[HSE06 (on a learned potential's structures, which DFT didn't relax again where its forces were small, with any size correction from that potential's own relaxations, and in HSE06's lattice)] ZrHfScBa3O8F (space group Amm2) (remark: here with no correction for the supercell's size): lowest barrier to long-range interstitial H migration with the HSE06 hybrid functional = 0.54 eV
[HSE06 hybrid DFT] Ta2LaRbO7 (space group P4/mmm): net spin moment = 0.00 μ_B/atom
[HSE06 hybrid DFT] Zn4CuS4Cl (space group P2_13): computed energy band gap = 2.98 eV
[DFT (PBEsol)] TlHf(001) surface (space group Cmcm): surface energy γ = 1.00 J/m²
[r2SCAN meta-GGA] ordered Ta1.5Nb0.5Si(001) surface (space group Fmm2): surface energy γ = 2.96 J/m²
[HSE06 hybrid DFT] Mg2Pb3Se5 (space group R-3m): computed energy band gap = 0.85 eV
[HSE06 hybrid DFT] ThBe4O6 (space group I-42m): computed energy band gap = 5.53 eV
[r²SCAN+U] LiBi7Ni3SeO24 (space group P2): bulk modulus = 141 GPa
[r2SCAN meta-GGA] BaMg4Ga (space group Pmma), (001) surface: surface energy γ = 0.55 J/m²
[DFT (PBEsol)] Ti4GaGe3Sb3Te (space group P-4m2): rigidity modulus = 80 GPa, Young's modulus of elasticity = 191 GPa
[r2SCAN meta-GGA] Ru3Al2Ge2 (space group I4/mmm): rigidity modulus = 108 GPa, Young's modulus of elasticity = 275 GPa
[r2SCAN meta-GGA] Cu2NaO4 (space group P2/c): computed energy band gap = 0.22 eV
[HSE06 hybrid DFT] SrNb2Se4 (space group Cmm2): computed direct gap E_g^dir = 1.21 eV, computed E_g^SOC = 1.07 eV
[r2SCAN meta-GGA] TiFeSr2O6(211) surface (space group I4/m): surface energy γ = 1.01 J/m²
[r2SCAN meta-GGA] orthorhombic HfPbO3 (space group Pbam): heat of formation = -2.78 eV/atom
[DFT (PBEsol)] AlTa2Zr3C (space group Fd-3m): heat of formation = -0.29 eV/atom
[r2SCAN meta-GGA] TaCu2AgSe4 (space group P-42m): bulk modulus = 43 GPa
[r2SCAN meta-GGA] GaFe3B2 (space group P6/mmm): cell volume per atom = 10.7 A^3/atom
[r2SCAN meta-GGA] Be2MnAs2 (space group P-3m1), H_i defect: H binding energy (one added atom) = -1.35 eV, volume change on inserting one H atom = 13.6 Å3, net spin moment change of the simulation cell after inserting one hydrogen atom = 1 μB
[r2SCAN meta-GGA] CuCo2PtTe6 (space group P-31m): heat of formation = -0.19 eV/atom
[r2SCAN meta-GGA] ZrGeTe (space group P4/nmm), ISPIN = 1: computed energy band gap = 0.00 eV [expt.: ZrGeTe (tetragonal ZrSiS-type (PbFCl-type), P4/nmm): band gap 0 eV (metallic, no gap)]
[DFT (PBEsol)] Y5Ge3C(11-20) surface (space group P6_3/mcm): surface energy γ = 1.26 J/m²
[r²SCAN+rVV10] Al15GeTe8S16 (space group Cm) (remark: the magnetic order is undecided): net spin moment = 0.03 μ_B/atom
[r²SCAN+rVV10] Ba4Al6O12Te (space group I-43m): rigidity modulus = 42 GPa, Young's modulus of elasticity = 109 GPa
[r²SCAN+rVV10] Al2LiAsS2(001) surface (space group I-4m2): surface energy γ = 0.64 J/m²
[r²SCAN+rVV10] AlIn2Hf4N2(0001) surface (space group P6_3/mmc): surface energy γ = 0.67 J/m²
[r²SCAN+rVV10] GaRbTe2(110) surface (space group I4/mcm): surface energy γ = 0.29 J/m²
[r²SCAN+rVV10] BiAlS3 (space group P21/m): net spin moment = 0.00 μ_B/atom
[HSE06 hybrid DFT] Sr7EuAg8As8O32 (space group Cm): computed energy band gap = 0.08 eV
[r²SCAN, with a core hole] LiCu3AlSbO6 (space group C2), element: Cu: mean Cu 2p3/2 core-level binding energy from core-hole calculations = 932.34 eV, span of 2p3/2 XPS binding energies over all copper sites = 0.01 eV
[HSE06 hybrid DFT] AgRbGeF6 (space group F-43m): computed energy band gap = 4.76 eV
[r2SCAN meta-GGA] SrBa2B2N4(100) surface (space group Fd-3m): valence band maximum below the vacuum level = 1.65 eV